First-principles data

KTaF6 (Fm-3m), on the lattice of TlTaF6
functional: GGA-PBEsol
mean electronic dielectric constant ε$_{∞}$: 1.673
orientationally averaged refractive index in the long-wavelength limit: 1.293
optical birefringence (extraordinary minus ordinary): 0.000

Ga3Al2N2As3 (R3m)
functional: r²SCAN
average volume per atom: 18 Å^3/atom

BaSr$_{3}$AsGe$_{3}$ (Pmm2, no. 25)
functional: r²SCAN
remark: doubtful: the k-mesh, or the interpolation on it, may be too coarse; without LO-TO splitting
maximum zone-center phonon frequency (no LO-TO splitting): 171 cm⁻¹

Li$_{2}$TlAlSe$_{4}$ (I-4, no. 82), ε$_{biax}$ = -3% in the (001) plane, all other strains zero
functional: r²SCAN
lowest zone-centre optic mode frequency (negative when imaginary): 55.31 cm⁻¹
mean electronic dielectric constant ε$_{∞}$: 5.978
orientationally averaged refractive index in the long-wavelength limit: 2.445

K$_{2}$RbBiF$_{6}$ (R3, no. 146)
functional: LDA
remark: doubtful: it includes the strain energy of another functional's geometry
E$_{mix}$ (ref. Rb$_{3}$BiF$_{6}$ and K$_{3}$BiF$_{6}$, both R3): 1.563 meV per atom

Pb$_{3}$ZnSTe$_{2}$Se (Pm, no. 6), [001] axis strained uniaxially by +2.4%
functional: HSE
average volume per atom: 32 Å^3/atom

CsSnO$_{6}$I (P312, no. 149)
functional: SevenNet-0 (machine-learned potential)
K$_{0}$: 34 GPa

L12 Au$_{3}$Cu, under biaxial strain of -2% in the (110) plane
functional: mBEEF
average volume per atom: 15 Å^3/atom
experiment: unstrained Au3Cu (Pm-3m): volume = 17.07 Å³/atom (diffraction)

ScHf$_{4}$N$_{4}$ (I4/m, no. 87)
functional: GGA-PBEsol
ΔH$_{f}$: -1.8 eV atom⁻¹

Sr3Ag2PdZn3Ga3 (Cm)
functional: r²SCAN
ΔH$_{f}$: -0.4 eV atom⁻¹

KHCl2 (R-3m)
functional: WC
remark: doubtful
harmonic average of the effective mass of holes over crystal directions: 2.011 m_e

stannite Ag$_{2}$ZnSnTe$_{4}$
functional: GGA-PBEsol
lowest zone-centre optic mode frequency (negative when imaginary): 33.61 cm⁻¹
average lattice thermal conductivity at room temperature: 2.323 W m⁻¹ K⁻¹
300 K lattice thermal conductivity (LTC) transverse to the c axis: 2.439 W m⁻¹ K⁻¹
c-axis κ$_{lat}$ at room temperature: 2.090 W m⁻¹ K⁻¹
lattice thermal conductivity (κ$_{xx}$ + κ$_{yy}$ + κ$_{zz}$)/3 at room temperature with one isotope per element: 2.340 W m⁻¹ K⁻¹

Mg$_{4}$YSc$_{3}$Ir$_{2}$ (Amm2, no. 38), under biaxial strain of -1.5% in the (010) plane
functional: HSE
average volume per atom: 21 Å^3/atom

YZnSbO (R-3m, no. 166)
functional: MACE-MPA-0 (machine-learned potential)
elastic stiffness coefficient c$_{44}$: 29.38 GPa
ν$_{VRH}$: 0.337
v$_{L}$ (polycrystal): 3.984 km s⁻¹
shear sound speed (polycrystalline): 1.976 km s⁻¹
Debye temperature from elastic wave velocities: 242.1 K

TlSrFCl2 (P21/m)
functional: rVV10
G$_{VRH}$: 8.05 GPa
Young's modulus E in the Hill approximation: 21.52 GPa
ν$_{VRH}$: 0.337

VRuCo2 (P4/mmm)
functional: GGA-PBEsol
elastic stiffness coefficient c$_{13}$: 208.8 GPa
elastic stiffness coefficient c$_{33}$: 437.2 GPa
elastic stiffness coefficient c$_{44}$: 211.8 GPa
ν$_{VRH}$: 0.272
v$_{L}$ (polycrystal): 7.072 km s⁻¹
shear sound speed (polycrystalline): 3.959 km s⁻¹

KNaGe$_{2}$H$_{6}$ (Pm, no. 6)
functional: SG4
shear sound speed (polycrystalline): 1.830 km s⁻¹
Debye temperature from elastic wave velocities: 247.6 K

KNbSe$_{3}$ (R-3, no. 148)
functional: r2SCAN+D3(BJ)
remark: without LO-TO splitting
maximum zone-center phonon frequency (no LO-TO splitting): 272 cm⁻¹

CsK$_{4}$CuO$_{2}$S (P4/mmm, no. 123)
functional: HISS+SOC
lowest zone-centre optic mode frequency (negative when imaginary): 47.21 cm⁻¹

K2HOCl (P21/m), +2% uniaxial strain along [001]
functional: r2SCAN+D4
static dielectric constant: 6

Pt$_{6}$SnPb$_{5}$ (R32, no. 155), under biaxial strain of -1.5% in the (0001) plane
functional: PET-MAD-S 1.6 (machine-learned potential)
average volume per atom: 22 Å^3/atom

WO3 (Pbcm)
functional: PET-OMAD-S (machine-learned potential)
average volume per atom: 14 Å^3/atom
experiment: WO3 (P21/c): volume = 13.22 Å³/atom (diffraction)

AgGa$_{2}$AsTe$_{2}$ (I-4m2, no. 119)
functional: r²SCAN
a-axis lattice constant: 4.194 Å
lattice parameter c: 19.02 Å
volumetric mass density: 5.731 g cm⁻³
mean nearest-neighbour distance: 2.589 Å

BaCa2Br6 (P-31m), +1.2% uniaxial strain along [0001]
functional: HSE
lowest zone-centre optic mode frequency (negative when imaginary): 29.57 cm⁻¹